DFT results

* NbTaO₅ in Pm, (010) in-plane biaxial strain of -1%: HSE06@PBE calculated smallest direct gap 4.142 eV
* CuIr in P6̄m2, ε_[11̄00] = -2.25%, uniaxial: LDA density of states within about 0.2 eV of the Fermi level 1.162 states/eV per atom, mean Fermi velocity 3.129 10⁵ m/s
* Ni₃BaCs₄F₁₂ in R3̄m: PBE+U largest spin moment on one atom 1.830 μB
* Ga2TeSe in P3m1, -0.8% biaxial strain in the (0001) plane: r2SCAN+D3(BJ) strain normal to the (0001) plane 0.464 %
* ordered Hf₀.₅Zr₀.₅SSe in P3m1, (0001) in-plane biaxial strain of +2.4%: r2SCANh calculated band gap 1.3 eV
* HfWN in Cm: PET-MAD-S 1.6 (machine-learned potential) volume 13 Å³/atom
* SrLi₂GeS₄ in I4̄2m, (001) in-plane biaxial strain of +1.6%: PBE0@PBE calculated smallest direct gap 3.872 eV [measured: unstrained SrLi2GeS4 (tetragonal, I-42m): band gap = 3.75 eV]
* spinel zirconium(IV) nitride: MACE-MPA-0+D3(BJ) (machine-learned potential) volume 14 Å³/atom [measured: Zr3N4 (I-43d): volume = 10.94 Å³/atom (diffraction)]
* ordered LiTa₀.₅Nb₀.₅O₃ in R3, (112̄0) in-plane biaxial strain of +1.5%: GGA-PBE calculated smallest direct gap 3.448 eV
* PdTe₂ (palladium ditelluride) in Pa3̄, under 2 GPa: GGA-PBEsol lattice constant a 6.552 Å, density 8.539 g/cm³, mean distance to the nearest neighbour 2.706 Å, shortest distance from Te to its first shell of neighbours 2.706 Å, longest distance from Te to its first shell of neighbours 2.966 Å, change in volume -2.033 % [measured: PdTe2 (Cd(OH)2 (C6) type, P-3m1) at ambient pressure: density = 8.33 g/cm³ (single crystal, pycnometry)]
* HgZnSnS4 in I-4, -4.5% uniaxial strain along [110], other dimensions held: PBE+D3 calculated band gap 1.3 eV
* Ge3SiC2 in P3m1: rVV10 formation energy 0.3 eV/atom
* Cu₂CeGe₂ in I4/mmm, +2.25% (001) biaxial strain, out-of-plane dimension fixed: GGA-PBE (remark: doubtful) density of states within about 0.2 eV of the Fermi level 1.377 states/eV per atom, spin polarisation near the Fermi level 73.12 %
* PtIrMo₄Nb₂ in Pm, ε_[010] = +0.8%, uniaxial: r²SCAN density of states within about 0.2 eV of the Fermi level 1.023 states/eV per atom, energy relative to the unstrained cell 1.252 meV/atom, uniaxial stress, positive in tension 3.236 GPa
* 2H-tungsten diselenide in P6₃/mmc, under 0.5 GPa: PBE+D3(BJ) (remark: without LO-TO splitting) highest zone-center phonon 307 cm-1 [measured: WSe2 (P63/mmc) at ambient pressure: highest zone-centre phonon = 310 cm⁻¹ (resonant Raman scattering)]
* InSbTe₃, two-dimensional (2D) nanosheet, +2% in-plane biaxial strain: GGA-PBE (remark: doubtful) ionization potential 5.0 eV
* ZrSiO₄ (zirconium orthosilicate) in F4̄3m, under 1.5 GPa: GGA-PBEsol calculated smallest direct gap 5.069 eV
* PdHfSi in Pnma: AM05 formation energy -1.0 eV/atom
* AgLa₃SiS₇ in P6₃, (0001) in-plane biaxial strain of -0.5%: GGA-PBE energy relative to the unstrained cell 0.412 meV/atom, mean in-plane stress, positive in tension -0.507 GPa
* GaIn₂P₃ in I4̄m2: LDA shear modulus (Hill average) 38.83 GPa, Young's modulus (Hill average) 99.59 GPa, elastic constant C11 135.4 GPa, elastic constant C12 33.00 GPa, elastic constant C13 59.17 GPa
* Zr₂PbBaO₆ in Pmm2: r²SCAN (remark: doubtful) hole mass (harmonic mean over directions) 1.738 m_e
* ordered Hf₀.₂₅Zr₀.₇₅O₂ in Pmm2, (100) in-plane biaxial strain of -0.8%: PET-MAD-S 1.6+D3(BJ) (machine-learned potential) energy relative to the unstrained cell 1.383 meV/atom, mean in-plane stress, positive in tension -2.559 GPa
* ordered InGa₀.₅Al₀.₅O₃ in P6̄m2, (0001) in-plane biaxial strain of -4.5%: MS2 calculated smallest direct gap 2.395 eV
* Ta₂SrLi₂Te₇ in I4/mmm: GGA-PBE density of states within about 0.4 eV of the Fermi level 0.475 states/eV per atom